Simulation summary

* YRh₂Pt [C2/m], neutral missing yttrium atom (16-fold site), 36-atom supercell, referenced to the pure elements: HSE06 hybrid DFT (remark: doubtful: it includes the strain energy of another functional's geometry) defect formation enthalpy ΔHf 4.9 eV
* (001) SrMg₂Pt surface [Cmcm], film thickness 4.1 Å: HSE06 hybrid DFT N(E) within ~0.2 eV of EF 0.411 states/eV per atom
* ordered Sn₀.₂Ge₀.₆Si₀.₂ [Cm], germanium-site phosphorus (site 1 of 6), on 1 of 18 sublattice sites: HSE06 hybrid DFT calculated max. energy gap near EF 0.464 eV, calculated HOMO-LUMO gap 0.000 eV
* zinc-blende InAs, indium-site silver, on 1 of 16 sublattice sites: HSE06 hybrid DFT calculated max. energy gap near EF 0.231 eV, calculated HOMO-LUMO gap 0.000 eV [measured: undoped InAs (F-43m): band gap 0.36 eV]
* CuAl2-type Ta₂Ni, nickel-site ruthenium, on 1 of 8 sublattice sites: r2SCAN+rVV10 N(E) within ~0.4 eV of EF 0.828 states/eV per atom
* Na₃BrI₂ [I4/mmm]: DFT (PBEsol) arithmetic mean of the Voigt and Reuss shear moduli 9.88 GPa, Young's modulus (Voigt–Reuss–Hill average) 25.06 GPa, C11 30.44 GPa, C12 15.22 GPa, C13 8.21 GPa
* GaAlTe₃ [Cc]: DFT (PBEsol) calculated bandgap energy 0.7 eV
* Sc₂SiTe [R3̄m]: PET-MAD-S 1.6 (machine-learned potential) (remark: without LO-TO splitting) ω_max(Γ) 319 cm^-1
* (001) NbRhPt₃ surface [Cmcm], film thickness 3.9 Å: r2SCAN+SOC WF 5.1 eV
* cubic perovskite BaNbO3 [Pm-3m], As substituting for Nb, 1 in 7: DFT (PBEsol) N(E) within ~0.4 eV of EF 0.209 states/eV per atom
* (110) MnFeAs surface [F4̄3m], film thickness 5.7 Å: PBEsol+SOC (remark: doubtful) WF 4.5 eV
* Ga₂Se₂Te [I4₁md]: PBEsol0 calculated max. energy gap near EF 3.240 eV, calculated HOMO-LUMO gap 3.240 eV
* (112̄0) TlGeSbBr₆ surface [P312], film thickness 7.1 Å: HSE06 hybrid DFT (remark: doubtful: the cells may differ in a second way, such as a distortion that only some of them made, so their differences needn't come from the stated change) calculated lowest direct bandgap 3.289 eV
* YPt₂Zn [P4/mmm], neutral missing zinc atom, 32-atom host supercell: DFT (PBEsol) average nearest-neighbor outward relaxation at the defect site 0.037 Å, maximum displacement of a host atom from its unrelaxed position 0.260 Å
* Sb₆SeS₅ [P1]: r2SCAN+D3(BJ) (remark: doubtful: it includes the strain energy of another functional's geometry) ΔH_mix relative to SbSe (Imm2) and SbS (Imm2) 2.442 meV per atom
* TiCoAl2 [R3m]: MACE-MPA-0 (machine-learned potential) C44 35.35 GPa, Poisson's ratio (Voigt–Reuss–Hill average) 0.420, aggregate compressional wave velocity VP 5.396 km s⁻¹, polycrystalline shear wave velocity 2.002 km s⁻¹, θD from the mean sound velocity 277.7 K
* YRhAuAg [Pmmm], gold-site mercury, on 1 of 8 sublattice sites: DFT (PBEsol) (remark: doubtful) N(E) within ~0.4 eV of EF 0.297 states/eV per atom
* Ga₅Al₃P₂As₆ [Pm], neutral gallium on the phosphorus site (next to 2 Al and 2 Ga), 32-atom host supercell: HSE06 hybrid DFT calculated max. energy gap near EF 0.672 eV, calculated HOMO-LUMO gap 0.000 eV
* (001) W₄Mo₄Cr surface [Fmmm], film thickness 13.2 Å: r2SCAN meta-GGA WF 4.7 eV
* MgCd₂Zn₃Se₆ [Cm], cadmium-site gold (site 2 of 2), on 1 of 6 sublattice sites: DFT (PBEsol) energy of substitution 2.0 eV
* WMoSe₂Te₂ [Cm], 2D sheet, thickness 1 layer: rVV10 formation enthalpy -0.2 eV per atom
* Sr₂CuNi₃Sb₄ [C222], nickel-site silver (5-fold site), on 1 of 9 sublattice sites: DFT-LDA N(E) within ~0.4 eV of EF 0.471 states/eV per atom
* K₂ZnGe₂O₆ [C222₁], zinc-site aluminum, on 1 of 4 sublattice sites: HSE06 hybrid DFT (remark: doubtful: it includes the strain energy of another functional's geometry) energy of substitution -1.8 eV
* (001) HfZr₂Ti₂N₅ surface [Immm], film thickness 15.6 Å: PBEsol+DMFT largest persistent d-electron local moment in the paramagnet 0.161 μB, largest equal-time local magnetic moment of any d shell 1.436 μB, quasiparticle mass renormalization 1.100